SrCdGeS4 (Ama2): theory against experiment

Band gap
- calculated, DFT-HSE06: 3.35 eV
- calculated, G₀W₀@r²SCAN: 3.94 eV
- calculated, DFT-r2SCAN: 2.72 eV
- calculated, r²SCAN+rVV10: 2.64 eV
- experiment: 2.6 eV (powder)

Density
- calculated, r²SCAN+rVV10: 3.92 g/cm³
- calculated, DFT-r2SCAN: 3.83 g/cm³
- experiment: 3.908 g/cm³ (orthorhombic, X-ray density)